First-principles data

rutile zinc fluoride (P4₂/mnm, tetragonal), on the r2SCAN structure / RPA / compression modulus 111 GPa; vs experiment: bulk modulus = 105 GPa
O'3-sodium nickel oxide / vdW-DF2 / compression modulus 102 GPa; vs experiment: bulk modulus = 119.6 GPa (monoclinic Jahn-Teller distorted layered, 290 K, high-pressure neutron powder diffraction)
scheelite-type lithium lutetium fluoride / r2SCAN+D4 / compression modulus 95 GPa; vs experiment: bulk modulus = 85 GPa (scheelite, 298 K, Birch-Murnaghan fit, synchrotron powder XRD)
rock-salt CrN (Fm-3m) / RPBE / compression modulus 232 GPa; vs experiment: bulk modulus = 257 GPa (powder, 300 K, synchrotron X-ray diffraction in a large-volume press)
B1 barium selenide / revTPSS / compression modulus 38 GPa; vs experiment: bulk modulus = 43 GPa (high-pressure x-ray diffraction)
scheelite hafnium germanate / optB88-vdW / compression modulus 224 GPa; vs experiment: bulk modulus = 242 GPa (high-pressure angle-dispersive powder X-ray diffraction)
BaMgF4 (Cmc21) / optB88-vdW / compression modulus 60 GPa; vs experiment: bulk modulus = 60.65 GPa (orthorhombic, 293 K, adiabatic, Hill average of single-crystal constants, ultrasonic pulse)
C16 NiZr₂ (I4/mcm, tetragonal) / vdW-DF3-opt2 / compression modulus 127 GPa; vs experiment: bulk modulus = 119 GPa (CuAl2 type (C16), extrapolated to 0 K)
hafnium tin carbide MAX phase / HSEsol / compression modulus 157 GPa; vs experiment: bulk modulus = 169 GPa (211 MAX phase, hexagonal, powder, 300 K, high-pressure energy-dispersive XRD in DAC)
rock-salt PbSe (Fm-3m) / AM05 / compression modulus 52 GPa; vs experiment: bulk modulus = 47.7 GPa (cubic, from elastic constants)
FeOCl (Pmmn) / r2SCANh / compression modulus 32 GPa; vs experiment: bulk modulus = 45 GPa (FeOCl type, 6 K, XRD equation of state)
ilmenite-type magnesium titanate / r2SCAN+D3, under hydrostatic pressure / compression modulus 182 GPa; vs experiment: bulk modulus = 161 GPa (single crystal, high-pressure single-crystal X-ray diffraction)
scheelite-type CaMoO4 (I41/a) / r2SCANh / compression modulus 86 GPa; vs experiment: bulk modulus = 80.17 GPa (tetragonal, single crystal, 298 K, Hill average of single-crystal constants, adiabatic, ultrasonic pulse)
cubic nickel chromite / r2SCAN, Reuss's bound, as under hydrostatic pressure / compression modulus 184 GPa; vs experiment: NiCr2O4 (I41/amd): bulk modulus = 183 GPa (powder, 300 K, synchrotron XRD in helium-loaded diamond-anvil cell)
smithsonite (ZnCO3) (R-3c) / PBE0, Reuss's bound, as under hydrostatic pressure / compression modulus 123 GPa; vs experiment: bulk modulus = 124 GPa
chromite (FeCr₂O₄) / r2SCANh / compression modulus 201 GPa; vs experiment: bulk modulus = 203.3 GPa (chromite, spinel, single crystal, 298 K, adiabatic)
huntite-type YAB / rev-vdW-DF2 / compression modulus 193 GPa
marcasite-type iron diselenide / r2SCAN+rVV10 / compression modulus 130 GPa; vs experiment: bulk modulus = 121.6 GPa (marcasite-type orthorhombic, single crystal, 300 K, single-crystal X-ray microdiffraction in diamond anvil cell)
SmScO3 (Pnma) / BEEF-vdW / compression modulus 157 GPa
H-phase CSTi₂ / rVV10 / compression modulus 174 GPa; vs experiment: bulk modulus = 191 GPa (powder, 298 K, high-pressure XRD)
palladium cobaltate delafossite / revTPSS / compression modulus 225 GPa; vs experiment: bulk modulus = 224 GPa (delafossite, 3rd-order Birch-Murnaghan fit, high-pressure XRD)
hexagonal close-packed osmium / optB88-vdW / compression modulus 394 GPa; vs experiment: bulk modulus = 418 GPa (hcp)
zircon-type lutetium phosphate (I4₁/amd, tetragonal) / B3LYP, Reuss's bound, as under hydrostatic pressure / compression modulus 142 GPa; vs experiment: bulk modulus = 184 GPa (powder, high-pressure X-ray diffraction)
orthorhombic H₄Mg₁₀O₁₈Si₃ (Pnn2, orthorhombic) / BLYP / compression modulus 131 GPa; vs experiment: H4Mg10O18Si3 (superhydrous B, Pnnm): bulk modulus = 153.83 GPa (Hill average of single-crystal elastic constants)